At the DFT-PBE level, HfTiSn$_{2}$O$_{8}$ [No. 156] (+1% uniaxial strain along [0001]) shows a mean strain normal to the load axis of -0.396 %. At the DFT-PBE level, La$_{2}$ScAl$_{3}$O$_{9}$ [No. 65] (on the lattice of La2YAl3O9) (remark: doubtful: the result may have an error that comes from the set-up or the analysis) shows an effective mass of electrons of 0.93 m₀. At the DFT-r2SCAN level, FePtPd2 [Fm-3m] (at 6 GPa) shows an average DOS within approximately ±0.2 eV of the Fermi level of 0.672 states/eV per atom, an avg. Fermi velocity v$_{F}$ of 3.404 10⁵ m/s, a spin polarisation of the electronic states near the Fermi level of -34.25 % and a maximum local spin moment of 3.470 μB. At the DFT-PBEsol level, a free-standing 2D crystal of Zr$_{2}$P$_{2}$ClBr (-2% biaxial strain in its plane) shows a mean NN distance of 2.601 Å, a vertical distance between the top and bottom atoms of 7.503 Å, a shortest center-to-vertex distance in the Br coordination polyhedron of 2.831 Å and a d$_{max}$ from Br to its first coordination shell of 2.831 Å. According to mBJ, Ca$_{2}$SrTi$_{3}$O$_{9}$ [No. 38] has an effective mass of electrons of 0.90 m₀. At the DFT-PBEsol level, Li$_{2}$MgMnPd$_{4}$ [No. 166] (-1.2% biaxial strain in the (0001) plane) shows a magnetic moment per atom of 0.56 μ_B/atom. According to GFN1-xTB (tight binding), wurtzite boron nitride has an average volume per atom of 5.9 Å^3/atom. In the lab, BN (F-43m) shows a volume of 5.91 Å³/atom (diffraction). According to LAK, Sn$_{2}$GePb [No. 6] (remark: doubtful: it includes the strain energy of another functional's geometry) has a formation enthalpy of 0.13 eV per atom. According to PBE+U, Eu$_{3}$TlAs$_{3}$ [No. 62] has a formation enthalpy of -0.88 eV per atom. At the DFT-PBEsol level, PtNi$_{3}$Si$_{4}$ [No. 6] (-0.5% biaxial strain in the (001) plane) shows a length of lattice vector a of 5.167 Å, a b-axis length of 3.410 Å, a c of 5.700 Å, a mass density of 7.994 g/cm³, a mean NN distance of 2.297 Å and a shortest center-to-vertex distance in the Ni coordination polyhedron of 2.235 Å. According to DFT-HSE06, Ca$_{6}$As$_{2}$Cl$_{3}$Br$_{3}$ [No. 47] (-4.5% biaxial strain in the (001) plane) has a theoretical electronic band gap of 2.24 eV. According to revPBE+D3(BJ), HP3-silicon(IV) sulfide (-0.8% biaxial strain in the (001) plane) (remark: doubtful: it relaxed to a cell whose proportions differ from the given one's by over 8%) has a minimum optical phonon frequency ω$_{min}$ at the Γ point (imaginary modes negative) of 143.7 1/cm.